First-principles data

In the lab, unstrained Cr3Ir (Pm-3n) shows a volume of 12.85 Å³/atom (diffraction). Within PBEsol, A15 Cr₃Ir ((001) plane strained biaxially by +3%) is found to have a mean atomic volume of 12.6 Å3/atom.

BaSr₂MgP₂O (I4mm) was studied in MACE-MPA-0 (machine-learned potential), where its mean atomic volume equals 26.0 Å3/atom.

Within MACE-MPA-0 (machine-learned potential), Ge₃Sn₈C (P3m1) is found to have a Hill-averaged shear modulus GH of 13.46 GPa, a Hill Young's modulus EH of 36.61 GPa, a second-order elastic constant C11 of 63.54 GPa, a second-order elastic constant C12 of 35.02 GPa, a second-order elastic constant C13 of 29.56 GPa and a second-order elastic constant C33 of 75.76 GPa.

Within PET-OMAD-S (machine-learned potential), BaMg₆Cu₂Au₂ (Amm2) (remark: without LO-TO splitting) is found to have a maximum zone-center phonon frequency (no LO-TO splitting) of 290 cm^-1.

NaRhBr₆ (R3̄) was studied in r2SCAN, where its mean atomic volume equals 27.5 Å3/atom.

BaCu2O2 (I41/amd) was studied in r2SCAN, where its heat of formation equals -1.52 eV/atom.

C₂Br₃N (Cmc2₁) (P = 3 GPa) was studied in r2SCAN+D3(BJ), where its calculated minimum direct band gap equals 2.615 eV.

Within PET-OMat-S (machine-learned potential), ordered RuAsTe₀.₅Se₀.₅ (P1̄) (remark: without LO-TO splitting) is found to have a maximum zone-center phonon frequency (no LO-TO splitting) of 301 cm^-1.

Within PET-OMat-S (machine-learned potential), CoPtPdNi₅ (P4/mmm) is found to have a Hill-averaged shear modulus GH of 83.92 GPa, a Hill Young's modulus EH of 220.8 GPa, a second-order elastic constant C11 of 280.9 GPa, a second-order elastic constant C12 of 154.9 GPa, a second-order elastic constant C13 of 167.8 GPa and a second-order elastic constant C33 of 250.4 GPa.

Experimentally, unstrained MgGeO3 (Pbca) has an optical gap of 5.68 eV (polycrystal, 295 K, diffuse reflectance). Within PBEsol, MgGeO₃ ilmenite (+1% strain along [0001], no Poisson relaxation) is found to have a calculated electronic band gap of 3.85 eV.

Within r2SCAN, TiZnIn2 (P4/mmm) is found to have a calculated electronic band gap of 0.00 eV.

LaPt₂Ga (P6₃/mmc) was studied in LDA (remark: doubtful), where its density of states within about 0.2 eV of the Fermi energy equals 0.482 states/eV per atom.